First-principles data

We ran r2SCAN+rVV10 on Al3PAsSb (Imm2) and found that its calculated band gap is 1.39 eV. We ran GGA-PBEsol on hexagonal diamond silicon (P63/mmc) (+2.4% uniaxial strain along [1-100], other dimensions held) (remark: doubtful: the gap is so narrow that the bands may be crossed or inverted) and found that its calculated band gap is 0.12 eV. When unstrained Si (4H, P63/mmc) is measured, the optical gap is 1.2 eV (single crystal). We ran AM05 on tetragonal ordered W0.75Mo0.25O3 (P4/mmm) (+1.12% shear strain between [100] and [001]) (remark: doubtful: the gap is so narrow that the bands may be crossed or inverted) and found that its calculated band gap is 0.09 eV. We ran r²SCAN on orthorhombic CoNi3Si2 (Pmc21) (+3% shear strain between [100] and [010]) and found that its calculated band gap is 0.00 eV. We ran GW (G₀W₀@PBE) on GaN (P63/mmc) and found that its calculated band gap is 2.32 eV. In experiments on GaN (P63mc), the band gap is 3.5 eV (bulk). We ran GGA-PBEsol on half-Heusler titanium cobalt antimonide and found that its calculated band gap is 1.11 eV. We ran GW (G₀W₀@PBE) on trigonal Al3AsP2 (P3m1) (on the lattice of Ga3P2As) and found that its calculated band gap is 1.96 eV. We ran GW (G₀W₀@PBE) on CoAsP (P21) and found that its calculated band gap is 0.88 eV. When trigonal Al2O6YYb (P-3m1) is calculated with LDA (VWN), the calculated band gap is 0.00 eV. When Li2TaAsO6 (R3) is calculated with HSE06+D3(BJ), the calculated band gap is 4.27 eV. We ran HSE06@PBE on rhombohedral PbS2Zn (R3m) (on the lattice of PbCdS2) and found that its calculated band gap is 2.02 eV. We ran rVV10 on bismuth-IV (+1.8% shear strain between [010] and [100]) and found that its calculated band gap is 0.00 eV. Experimentally, Bi (phase not stated) has a band gap of 0.8 eV (monolayer, planar honeycomb bonded to SiC(0001), topologically nontrivial gap). We ran WC on NbP (I41md) (-1% uniaxial strain along [110]) and found that its calculated band gap is 0.00 eV. In experiments on unstrained NbP (non-centrosymmetric tetragonal, I41md), the band gap is 0 eV (metallic, no gap). When rhombohedral ordered Cd0.5Zn0.5Se (R3m) is calculated with HSE06@PBE, the calculated band gap is 1.62 eV. In the lab, Cd0.5Zn0.5Se (alloy, F-43m) shows a band gap of 2.1 eV (experimental value quoted from Adachi's 2009 compilation). When trigonal Al5Cu (P-3m1) is calculated with WC, the calculated band gap is 0.00 eV. When trigonal As2Ga3P (P3m1) is calculated with GW (G₀W₀@PBE), the calculated band gap is 0.95 eV. We ran PBE0 on tetragonal AlMg2O6Ta (P4/mmm) and found that its calculated band gap is 3.88 eV. When tetragonal AsHgPZn2 (P4mm) is calculated with HSE, the calculated band gap is 0.00 eV. When orthorhombic I6K4Pb (Pbam) is calculated with HSE03, the calculated band gap is 3.70 eV. We ran r2SCAN+D3(BJ) on monoclinic AsIW (Pm) (-1.5% biaxial strain in the (001) plane) and found that its calculated band gap is 0.00 eV. When trigonal MoS2Se2W (P3m1) is calculated with GFN1-xTB (tight binding), the calculated band gap is 1.07 eV. In experiments on MoS2Se2W (alloy, P63/mmc), the optical gap is 1.74 eV (nanostructure, UV-Vis absorbance). When RbLaAsCl (R3m) (+0.5% biaxial strain in the (0001) plane) is calculated with HSE06@PBE, the calculated band gap is 2.65 eV. We ran B3LYP on tetragonal ordered Hf0.5Ti0.5O2 (P-4m2) and found that its calculated band gap is 4.15 eV. Experiment gives Hf0.5Ti0.5O2 (orthorhombic, Pbcn) an optical gap of 3.42 eV (film, annealed, indirect allowed transition, XPS Hf:Ti 0.38:0.62, optical absorption). We ran HSE06@PBE on Zn4S3Se (P3m1) and found that its calculated band gap is 2.48 eV.